DFT results

According to DFT-PBE, β′-MgAg has a bulk modulus of 64 GPa. When MgAg (Pm-3m) is measured, the bulk modulus is 66 GPa.

According to PET-OMAD-S (machine-learned potential), In2PCl [R-3m] has a lowest optical phonon at the zone centre (negative if imaginary) of -36.43 cm⁻¹.

According to GW (G₀W₀@PBE), ZnCdTe₂ [P4̄m2] (uniaxially strained by -1.5% along [100]) has a theoretical band gap of 1.6 eV.

According to PET-OMat-S (machine-learned potential), Zr₂EuBaO₆ [P4/mmm] has a volume of 15 Å³ per atom.

According to rev-vdW-DF2, 1T-PtSe₂ [P3̄m1] (uniaxially strained by -1% along [0001]) has a theoretical band gap of 0.0 eV. Experiment gives PtSe2 (1T, P-3m1) a band gap of 0.62 eV (film, bilayer, scanning tunneling spectroscopy).

At the mBJ level, andalusite (Al₂SiO₅) (biaxial ε∥ = -2.25%, (001) plane) shows a mean electron effective mass of 0.49 electron masses.

According to DFT-PBE, ZnNi₄ [R3̄m] (uniaxially strained by -0.8% along [0001]) has a lattice constant a of 2.543 Å, a lattice constant c of 30.32 Å, a density of 8.806 g/cm³, a mean distance to the nearest neighbour of 2.486 Å, a shortest distance from Zn to its first shell of neighbours of 2.534 Å and a longest distance from Zn to its first shell of neighbours of 2.543 Å.

According to PBE+D3(BJ), WTaSe₄ [C2/m] (biaxial ε∥ = +1.5%, (100) plane) has an energy relative to the unstrained cell of 5.793 meV/atom and a mean in-plane stress, positive in tension of 3.015 GPa.

According to DFT-PBE, Mo₄ZrHfN₆ [R3] has a density of states within about 0.4 eV of the Fermi level of 0.420 states/eV per atom.

According to DFT-PBE, GeCTe₄ [C2] has a volume of 36 Å³ per atom.

According to TPSS, MoPN₃ [Amm2] (remark: doubtful) has a density of states within about 0.2 eV of the Fermi level of 0.150 states/eV per atom.

At the SCAN level, Al₂Hf₃Ba₃ [P4̄m2] shows a theoretical band gap of 0.0 eV.

According to DFT-PBEsol, C54 TiSi2 [Fddd] (at 6 GPa) has a volume of 13 Å³ per atom. In the lab, TiSi2 (Fddd) at ambient pressure shows a volume of 14.14 Å³/atom (diffraction).

At the DFT-HSE06 level, TiZrPb₂O₆ [P4/mmm] shows a theoretical smallest direct gap of 2.829 eV.

According to PBE+D3(BJ), KCsO [F4̄3m] (biaxial ε∥ = +0.8%, (111) plane) has a theoretical band gap of 1.8 eV.

At the DFT (LDA) level, ZnSO₄ [F4̄3m] (remark: doubtful) shows a hole mass (harmonic mean over directions) of 5.745 m_e.